Computed values

Compound & Symmetry & experiment & Theory & Shear modulus μ [GPa] & Young's modulus E [GPa] \\
\hline
cubic GaSb & - & shear modulus = 34.2 GPa (isotropic average of measured elastic constants), Young's modulus = 88 GPa (zincblende, isotropic polycrystal average) & DFT-LDA & 33 & 83 \\
Lu$_{2}$SrSe$_{4}$ & #62 & - & DFT (r2SCAN) & 33 & 83 \\